Computed values

OsAl [Pm-3m] was studied in DFT-PBE, where its density equals 13.12 g/cm³, its energy above competing phases equals 37 meV/atom, its cohesive energy equals 6.29 eV/atom and its states at Fermi level equals 0.67 per eV per atom. In the lab, it shows a density of 13.288 g/cm³ (X-ray).

Within DFT-PBE, molybdenum(III) chloride [C2/m, monoclinic] is found to have a volume of 26.7 Å³ per atom. In the lab, MoCl3 (C2/c) shows a volume of 22.32 Å³/atom (diffraction).

Cu₄InMn [P6₃mc, hexagonal] was studied in DFT (r2SCAN), where its net magnetic moment equals 0.71 μB per atom.

Within DFT-PBE, LuPt₂Sc [Fm-3m, cubic] is found to have a formation energy of -1.21 eV per atom.

Within r²SCAN+rVV10, As₃Au₂CuSr₃ [Cmcm, orthorhombic] is found to have a net magnetic moment of 0.00 μB per atom.

nickel disulphide [Pbca, orthorhombic] was studied in r²SCAN+rVV10, where its volume equals 16.1 Å³ per atom. As measured, NiS2 (Pa-3) has a volume of 15.24 Å³/atom (135 K, diffraction).

HfNaO₄Sc [Cmc2₁, orthorhombic] was studied in hybrid DFT (HSE06), where its calculated least direct gap equals 4.98 eV.

KN₂U [R-3m, rhombohedral] was studied in DFT (r2SCAN), where its calculated band gap equals 0.90 eV.

HfMoV [Imma, orthorhombic] was studied in DFT (r2SCAN), where its formation energy equals -0.14 eV per atom.

V6O13 [Fmmm] was studied in DFT (r2SCAN), where its density equals 3.97 g/cm³, its energy above competing phases equals 11 meV/atom, its cohesive energy equals 6.00 eV/atom and its states at Fermi level equals 0.28 per eV per atom. Experimentally, V6O13 (C2/m) has a density of 3.91 g/cm³.

Ca2MgTeO6 [P21/c] was studied in DFT-PBE, where its formation energy equals -2.29 eV per atom.

Within r²SCAN+U, VO2 [Cm] is found to have a largest atomic moment of 0.97 μB, a magnetisation of 0.40 T and a lead of parallel spins over the best other order of 32 meV per magnetic atom.

Within hybrid DFT (HSE06), Br₂HSc [P6₃/mmc, hexagonal] is found to have a calculated least direct gap of 3.71 eV.

K2Fe4O7 [P-31m] was studied in r²SCAN+U+rVV10, where its density equals 4.30 g/cm³ and its energy above competing phases equals -17 meV/atom.

CaIn₄ [I4/mmm, tetragonal] was studied in DFT (r2SCAN), where its formation energy equals -0.29 eV per atom.

Within r²SCAN+rVV10, Pa3USb5 [P63/mcm] is found to have a density of 10.69 g/cm³, an energy above competing phases of 7 meV/atom, a cohesive energy of 5.15 eV/atom and a states at Fermi level of 0.68 per eV per atom.

Within DFT (r2SCAN), Lu₄Zn₁₅ [Pmmm, orthorhombic] is found to have a net magnetic moment of 0.00 μB per atom.

Within r²SCAN+rVV10, AlPO4 [P-1] is found to have a shear modulus of 25 GPa and a Young's modulus of 58 GPa. Measurements on AlPO4 (berlinite, P3121) find a shear modulus of 33 GPa (single crystal, 298 K, isotropic average).

Within hybrid DFT (HSE06), Mn₂NaO₆Sc [Pmc2₁, orthorhombic] is found to have a calculated band gap of 2.50 eV.

Within hybrid DFT (HSE06), KO₂Tl [I4/mcm, tetragonal] is found to have a calculated least direct gap of 2.10 eV.

CuNdP₂Zn [P3m1, trigonal] was studied in DFT-PBE, where its formation energy equals -0.77 eV per atom.

polar orthorhombic zirconium(IV) oxide was studied in hybrid DFT (HSE06), where its calculated least direct gap equals 5.63 eV. When ZrO2 (monoclinic, P21/c) is measured, the smallest direct gap is 5.3 eV (electron energy loss spectroscopy).

Within DFT (r2SCAN), H₆LaMgNa [P3, trigonal] is found to have a volume of 11.1 Å³ per atom.

Within hybrid DFT (HSE06), AuCsO [Cmcm, orthorhombic] is found to have a calculated least direct gap of 2.48 eV and a calculated band gap with spin-orbit coupling of 2.35 eV.